First-principles data

Li2MgGa (space group P63/mmc); PBEsol; elastic constant C33 60.56 GPa; elastic constant C44 5.12 GPa; Poisson's ratio (Hill average) 0.324
BaCaZn2Ge2 (space group P-6m2); PBE; elastic constant C33 66.01 GPa; elastic constant C44 21.94 GPa
ScN (space group P63mc), on the lattice of InN; PBE; elastic constant C33 121.3 GPa; elastic constant C44 56.80 GPa; Poisson's ratio (Hill average) 0.264; longitudinal speed of sound in a polycrystal 7.239 km/s; transverse speed of sound in a polycrystal 4.102 km/s; elastic Debye temperature 537.9 K [observed: unstrained ScN (Fm-3m): Debye temperature = 721 K]
CuAu-ordered In0.5Ga0.5P; LDA; elastic constant C33 120.1 GPa; elastic constant C44 54.53 GPa; Poisson's ratio (Hill average) 0.280; Vickers hardness (empirical estimate) 6.334 GPa; longitudinal speed of sound in a polycrystal 5.460 km/s; transverse speed of sound in a polycrystal 3.019 km/s
Ag2InGaTe4 (space group I-4); r²SCAN; elastic constant C33 55.71 GPa; elastic constant C44 21.76 GPa; Poisson's ratio (Hill average) 0.339; longitudinal speed of sound in a polycrystal 3.332 km/s; transverse speed of sound in a polycrystal 1.644 km/s; elastic Debye temperature 172.4 K
Sn3SSeTe (space group P3m1); r²SCAN; elastic constant C33 31.52 GPa; elastic constant C44 22.21 GPa; Poisson's ratio (Hill average) 0.271; longitudinal speed of sound in a polycrystal 3.159 km/s; transverse speed of sound in a polycrystal 1.771 km/s; elastic Debye temperature 192.4 K
B2SbAs (space group P-4m2); PBEsol; elastic constant C33 230.6 GPa; elastic constant C44 119.3 GPa; Poisson's ratio (Hill average) 0.170; Vickers hardness (empirical estimate) 15.34 GPa; longitudinal speed of sound in a polycrystal 6.659 km/s; transverse speed of sound in a polycrystal 4.199 km/s
CdS (space group P63mc), on the lattice of CdSe; AM05; elastic constant C33 58.23 GPa; elastic constant C44 16.84 GPa; Poisson's ratio (Hill average) 0.226; longitudinal speed of sound in a polycrystal 3.603 km/s; transverse speed of sound in a polycrystal 2.143 km/s; elastic Debye temperature 229.8 K [observed: unstrained CdS (P63mc): longitudinal speed of sound = 4.5 km/s (300 K), Debye temperature = 219 K; unstrained CdS (hexagonal (6mm), P63mc): C33 = 93.9 GPa (single crystal); unstrained CdS (hexagonal, P63mc): Poisson's ratio = 0.38 (293 K, polycrystal average from single-crystal data); unstrained CdS (hexagonal, point group 6mm, P63mc): transverse speed of sound = 1800 m/s, or 1.8 km/s (single crystal, shear mode); unstrained CdS (wurtzite, P63mc): C44 = 14.3 GPa (single crystal, isothermal, static bending and torsion)]
ordered Si0.5Ge0.5 (space group R-3m); PBE; elastic constant C33 163.0 GPa; elastic constant C44 49.21 GPa
ordered CaCl0.4Br1.6 (space group P4/n); PBEsol; elastic constant C33 50.33 GPa; elastic constant C44 14.54 GPa; Poisson's ratio (Hill average) 0.288; longitudinal speed of sound in a polycrystal 3.807 km/s; transverse speed of sound in a polycrystal 2.078 km/s; elastic Debye temperature 231.4 K
Cs2S (space group P63/mmc), on the lattice of Cs2Se; PBE+D3; elastic constant C33 16.38 GPa; elastic constant C44 9.70 GPa
InAlPSb (space group R3m); r²SCAN; elastic constant C33 121.0 GPa; elastic constant C44 28.24 GPa; Poisson's ratio (Hill average) 0.270; Vickers hardness (empirical estimate) 4.975 GPa; longitudinal speed of sound in a polycrystal 4.851 km/s; transverse speed of sound in a polycrystal 2.721 km/s
NaCuS (space group P4/nmm); r²SCAN; elastic constant C33 88.46 GPa; elastic constant C44 29.14 GPa; Poisson's ratio (Hill average) 0.276; longitudinal speed of sound in a polycrystal 4.884 km/s; transverse speed of sound in a polycrystal 2.715 km/s; elastic Debye temperature 352.2 K
ZrB2 (space group P6/mmm), on the lattice of TaB2; PBEsol; elastic constant C33 652.1 GPa; elastic constant C44 372.4 GPa; Poisson's ratio (Hill average) 0.174; longitudinal speed of sound in a polycrystal 10.73 km/s; transverse speed of sound in a polycrystal 6.742 km/s; elastic Debye temperature 1061 K [observed: unstrained ZrB2 (P6/mmm): C44 = 247.5 GPa (single crystal, 300 K), Poisson's ratio = 0.11 (polycrystal), Debye temperature = 910 K; unstrained ZrB2 (hexagonal, P6/mmm): C33 = 436 GPa]
RuNiSi4 (space group P4/mmm); PBEsol; elastic constant C33 228.5 GPa; elastic constant C44 72.06 GPa; Poisson's ratio (Hill average) 0.369; longitudinal speed of sound in a polycrystal 6.577 km/s; transverse speed of sound in a polycrystal 2.997 km/s; elastic Debye temperature 418.5 K
HfSnS4 (space group P-3m1), on the lattice of HfSnSe4; rev-vdW-DF2; elastic constant C33 2.11 GPa; elastic constant C44 4.70 GPa; Poisson's ratio (Hill average) 0.104
NaLiSe (space group P4/nmm); LDA; elastic constant C33 61.76 GPa; elastic constant C44 21.46 GPa; Poisson's ratio (Hill average) 0.237; longitudinal speed of sound in a polycrystal 4.523 km/s; transverse speed of sound in a polycrystal 2.656 km/s; elastic Debye temperature 319.1 K
Na2Se (space group P63/mmc), on the lattice of Na2S; PBE+D4; elastic constant C33 48.38 GPa; elastic constant C44 21.42 GPa
wurtzite ZnTe; PBEsol; elastic constant C33 99.99 GPa; elastic constant C44 19.52 GPa; Poisson's ratio (Hill average) 0.297; longitudinal speed of sound in a polycrystal 3.782 km/s; transverse speed of sound in a polycrystal 2.034 km/s; elastic Debye temperature 222.8 K [observed: ZnTe (F-43m): Poisson's ratio = 0.31, longitudinal speed of sound = 3.8 km/s (298 K); ZnTe (phase not stated): Debye temperature = 220 K (calorimetric, T to 0 limit, from fit to heat capacity data)]
CdZnSe2 (space group P-4m2); r²SCAN; elastic constant C33 78.31 GPa; elastic constant C44 29.01 GPa; Poisson's ratio (Hill average) 0.337; longitudinal speed of sound in a polycrystal 3.978 km/s; transverse speed of sound in a polycrystal 1.972 km/s; elastic Debye temperature 223.7 K
CaMgTi2P4 (space group P4/mmm); PBE; elastic constant C33 208.4 GPa; elastic constant C44 40.47 GPa; Poisson's ratio (Hill average) 0.263; longitudinal speed of sound in a polycrystal 6.931 km/s; transverse speed of sound in a polycrystal 3.929 km/s; elastic Debye temperature 496.1 K
hexagonal GeSb2Te4 (space group R-3m); rVV10; elastic constant C33 45.64 GPa; elastic constant C44 27.33 GPa
wurtzite BeS; r²SCAN; elastic constant C33 224.7 GPa; elastic constant C44 57.30 GPa
NaSnP (space group P63mc); r²SCAN; elastic constant C33 46.08 GPa; elastic constant C44 14.06 GPa; Poisson's ratio (Hill average) 0.237; longitudinal speed of sound in a polycrystal 4.122 km/s; transverse speed of sound in a polycrystal 2.419 km/s; elastic Debye temperature 271.1 K
ordered CdSe0.5Te0.5 (space group P3m1); PBEsol; elastic constant C33 77.12 GPa; elastic constant C44 12.05 GPa; Poisson's ratio (Hill average) 0.360; longitudinal speed of sound in a polycrystal 3.362 km/s; transverse speed of sound in a polycrystal 1.573 km/s; elastic Debye temperature 168.0 K
Hf3Si3N8 (space group R3); PBE; elastic constant C33 387.1 GPa; elastic constant C44 70.10 GPa; Poisson's ratio (Hill average) 0.333; longitudinal speed of sound in a polycrystal 5.641 km/s; transverse speed of sound in a polycrystal 2.823 km/s; elastic Debye temperature 413.5 K
Hf2ZrSSe5 (space group P3m1); PBE+D3(BJ); elastic constant C33 47.11 GPa; elastic constant C44 14.08 GPa
CdSiMoO6 (space group P312); vdW-DF-C09; elastic constant C33 157.2 GPa; elastic constant C44 47.01 GPa; Poisson's ratio (Hill average) 0.332; longitudinal speed of sound in a polycrystal 6.387 km/s; transverse speed of sound in a polycrystal 3.206 km/s; elastic Debye temperature 478.8 K
InPO3 (space group R3m); rev-vdW-DF2; elastic constant C33 194.4 GPa; elastic constant C44 12.28 GPa; Poisson's ratio (Hill average) 0.349
In2AlBi3 (space group P3m1), on the lattice of In2AlSb3; r²SCAN; elastic constant C33 94.76 GPa; elastic constant C44 16.79 GPa; Poisson's ratio (Hill average) 0.349; longitudinal speed of sound in a polycrystal 3.362 km/s; transverse speed of sound in a polycrystal 1.620 km/s; elastic Debye temperature 168.6 K
rhombohedral GeTe; LDA; elastic constant C33 63.00 GPa; elastic constant C44 45.10 GPa; Poisson's ratio (Hill average) 0.202; longitudinal speed of sound in a polycrystal 3.853 km/s; transverse speed of sound in a polycrystal 2.355 km/s; elastic Debye temperature 262.2 K [observed: Poisson's ratio = 0.25 (rhombohedral, ceramic, 300 K, derived from ultrasonic sound velocities), longitudinal speed of sound = 3437 m/s, transverse speed of sound = 1.959 km/s (rhombohedral, ceramic, 300 K, ultrasonic flaw detector), Debye temperature = 166 K (calorimetric, low-temperature limit)]
h-BN (space group P63/mmc); LDA; elastic constant C33 53.91 GPa; elastic constant C44 6.75 GPa; Poisson's ratio (Hill average) 0.234 [observed: C33 = 32 GPa (hexagonal), C44 = 6.2 GPa (hexagonal, Raman spectroscopy), Poisson's ratio = 0.3 (hexagonal (h-BN))]